- MoN2F4 (space group P-1): N12-SX maximum local spin moment 1.737 μ_B
- MoVTe4 (space group P-6m2): r2SCAN+rVV10 maximum local spin moment 1.248 μ_B
- Heusler TiFe2Ge, in the TiFe2Si lattice: r2SCAN meta-GGA maximum local spin moment 0.000 μ_B
- Ba4FeCuO6 (space group C2/m): r2SCAN+rVV10 maximum local spin moment 2.570 μ_B
- BaMn2Bi2 (space group I4/mmm), at 1.5 GPa: r2SCAN meta-GGA maximum local spin moment 4.337 μ_B; vs lab value: BaMn2Bi2 (I4/mmm): ordered moment 3.83 μB (for Mn, at 4 K, by neutron diffraction, on a single crystal)
- AgMnInS3 (space group P1), +2% biaxial strain in the (001) plane: Hartree-Fock maximum local spin moment 4.781 μ_B, total energy per atom referenced to zero strain 5.595 meV atom⁻¹, average in-plane normal stress (+ tensile, − compressive) 1.657 GPa
- Ag2CoSnS4 (space group I-42m), -1.6% biaxial strain parallel to (100): PBEsol+SOC maximum local spin moment 2.173 μ_B, maximum magnitude of the site-projected orbital moment 0.209 μ_B
- Ba2OsBiO6 (space group R-3), +1.5% [1-100] uniaxial strain: HSE06 hybrid DFT (remark: not the ground state) maximum local spin moment 1.694 μ_B, total energy per atom referenced to zero strain 0.968 meV atom⁻¹, uniaxial stress (tension positive) 1.765 GPa
- TiVBr6 (space group P-31m), on the lattice of HfVBr6: DFT-LDA maximum local spin moment 2.093 μ_B
- KSc2FeO6 (space group R-3), in the KLa2FeO6 lattice: PBEsol+SOC maximum local spin moment 2.288 μ_B, maximum magnitude of the site-projected orbital moment 0.002 μ_B
- Eu3MgSe2Te2 (space group R3m): HSE06 hybrid DFT maximum local spin moment 6.942 μ_B
- Rb2MoF4Br2 (space group I4/mmm): r2SCAN+rVV10 maximum local spin moment 1.196 μ_B
- LaMnBiO6 (space group P312): r2SCAN+rVV10 (remark: not the ground state) maximum local spin moment 2.614 μ_B
- ilmenite-type MnNiO3: r2SCAN meta-GGA maximum local spin moment 2.555 μ_B; vs lab value: ordered moment 2.2 μB (for Mn, neutron diffraction)
- MnGa2S4 (space group I-4), +1.5% biaxial strain in the (001) plane: r2SCAN meta-GGA maximum local spin moment 4.377 μ_B, total energy per atom referenced to zero strain 1.509 meV atom⁻¹, average in-plane normal stress (+ tensile, − compressive) 0.726 GPa
- MgVO2 (space group C2/m), +1% uniaxial strain along [100]: AM05+SOC maximum local spin moment 2.252 μ_B, maximum magnitude of the site-projected orbital moment 0.032 μ_B
- Na2MnSnCl6 (space group R3): HSE06 hybrid DFT maximum local spin moment 4.620 μ_B
- CrCdInF6 (space group P312), in the MoCdInF6 lattice: DFT (PBEsol) (remark: doubtful: two programs disagree under PBEsol) maximum local spin moment 2.522 μ_B
- Sr2MnSeO6 (space group I4/m), in the Sr2MnTeO6 lattice: r2SCAN meta-GGA maximum local spin moment 2.887 μ_B
- KCoO2 (space group P4/nmm), -2% biaxial strain parallel to (001): LDA+U (remark: not the ground state) maximum local spin moment 3.002 μ_B
- FeGe3Se2Te2 (space group Cm): HSE06 hybrid DFT (remark: not the ground state; doubtful: it relaxed to a cell whose proportions differ from the given one's by over 8%) maximum local spin moment 3.616 μ_B
- Ca4Pt2FeNiN2 (space group I4/mmm), +1.6% biaxial strain in the (001) plane: HSE06 hybrid DFT (remark: doubtful) maximum local spin moment 2.744 μ_B
- rubidium hexafluoroiridate(V) (space group R-3m), in the KIrF6 lattice: r2SCAN meta-GGA maximum local spin moment 1.062 μ_B
- Hf3V2CN4 (space group P3m1), in the Nb3V2CN4 lattice: r2SCAN meta-GGA (remark: doubtful) maximum local spin moment 0.510 μ_B
- AgMnAlTe3 (space group Cm): PBEsol+U (remark: not the ground state) maximum local spin moment 4.540 μ_B
- VFeO3 (space group R3): HSE06 hybrid DFT maximum local spin moment 4.089 μ_B
- Rb4RuO4 (space group C2/m), under +3.38% shear between [100] and [010]: WC maximum local spin moment 1.253 μ_B
- TiVSn2O8 (space group Immm): HSE06 hybrid DFT maximum local spin moment 1.000 μ_B
- manganese telluride (space group Cmc2_1), -1.2% biaxial strain parallel to (100): DD-RSH-CAM maximum local spin moment 4.624 μ_B; vs lab value: unstrained MnTe (P63/mmc): ordered moment 4.35 μB (single crystal, for Mn, single-crystal neutron diffraction at 90 K)
- Ba2LaRuO6 (space group P-1), (100) biaxial strain, ε∥ = +1%, ε⊥ = 0: TPSSh (remark: not the ground state) maximum local spin moment 2.073 μ_B; vs lab value: unstrained Ba2LaRuO6 (P-1): ordered moment 1.96 μB (powder, for Ru, neutron diffraction)
- MgCuF4 (space group P2_1/c): BEEF-vdW maximum local spin moment 0.729 μ_B
- CeAu2Al (space group Fm-3m), on the lattice of CeAu2In: PBEsol+SOC maximum local spin moment 0.438 μ_B, maximum magnitude of the site-projected orbital moment 0.371 μ_B